{"formula": "CsMnI3", "sg": "P63/mmc", "xc": "DFT-PBE", "remark": "doubtful", "me* [m₀]": 2.05}
{"formula": "KBa₂Ni₃O₆", "sg": "#69", "xc": "DFT-r2SCAN", "maximum local spin moment [μB]": 0.380}
{"formula": "MgBi2HfO6", "sg": "R3", "xc": "MACE-MPA-0 (machine-learned potential)", "remark": "without LO-TO splitting", "highest-frequency Γ mode without LO–TO splitting [cm⁻¹]": 650}
{"formula": "BaSrTiHfO6", "sg": "I-4", "case": "-1% biaxial strain in the (110) plane", "xc": "PET-MAD-S 1.6 (machine-learned potential)", "energy difference ΔE with respect to the unstrained lattice [meV/atom]": 3.155, "average in-plane normal stress (+ tensile, − compressive) [GPa]": -3.868}
{"formula": "WTiMo₂Te₈", "sg": "#8", "xc": "DFT (LDA)", "remark": "doubtful: it includes the strain energy of another functional's geometry", "ΔHf [eV/atom]": -0.23}
{"formula": "K₃NaTe₂O₈", "sg": "#164", "xc": "DFT-r2SCAN", "Hill-averaged shear modulus GH [GPa]": 15.59, "Young's modulus E in the Hill approximation [GPa]": 40.11, "elastic stiffness constant C11 [GPa]": 53.63, "elastic stiffness constant C12 [GPa]": 20.75, "elastic stiffness constant C13 [GPa]": 11.77}
{"formula": "Zn₂SSe", "sg": "#156", "case": "(0001) biaxial strain, ε = +1.5%", "xc": "DFT-PBE", "computed min. direct gap [eV]": 1.362}
{"formula": "w-InN", "case": "(101̄0) biaxial strain, ε = +0.75%", "xc": "GFN1-xTB (tight binding)", "remark": "without LO-TO splitting", "highest-frequency Γ mode without LO–TO splitting [cm⁻¹]": 428, "observed": "InN (F-43m): highest zone-centre phonon = 457 cm⁻¹ (film, Raman scattering)"}
{"formula": "CaSnO₂", "sg": "#51", "xc": "DFT-PBEsol", "me* [m₀]": 0.24}
{"formula": "CdZr2NiIn", "sg": "Cmmm", "xc": "AM05", "remark": "doubtful: it includes the strain energy of another functional's geometry", "ΔHf [eV/atom]": -0.33}
{"formula": "AlB₅N₆", "sg": "#8", "case": "at p = 8 GPa", "xc": "DFT (LDA)", "maximum distance from N to its first-shell neighbors [Å]": 1.804, "volume change [%]": -2.170}
{"formula": "GeSi₇", "sg": "#146", "case": "(0001) biaxial strain, ε = -3%", "xc": "DFT-PBEsol", "volume per atom [Å^3/atom]": 17.6}
{"formula": "Hg₅Se₄Te", "sg": "#119", "case": "[001] axis strained uniaxially by -2%", "xc": "DFT-PBEsol", "cell parameter a [Å]": 4.450, "cell length c [Å]": 30.13, "density [g/cm³]": 8.050, "average nearest-neighbor distance [Å]": 2.676, "shortest Te nearest-neighbour distance [Å]": 2.786, "maximum distance from Te to its first-shell neighbors [Å]": 2.786}
{"formula": "NaCl-type LaP", "case": "(001) biaxial strain, ε = -1.2%", "xc": "PET-OMat-S (machine-learned potential)", "energy difference ΔE with respect to the unstrained lattice [meV/atom]": 4.478, "average in-plane normal stress (+ tensile, − compressive) [GPa]": -2.204}
{"formula": "KNaMgF₄", "sg": "#107", "xc": "GW (G0W0 from PBE)", "computed min. direct gap [eV]": 10.33}
{"formula": "BaBiO2Br", "sg": "I4mm", "case": "+2% uniaxial strain along [110], other dimensions held", "xc": "PBEsol+D3(BJ)", "energy difference ΔE with respect to the unstrained lattice [meV/atom]": 3.246, "σ (uniaxial, tension positive) [GPa]": 2.391}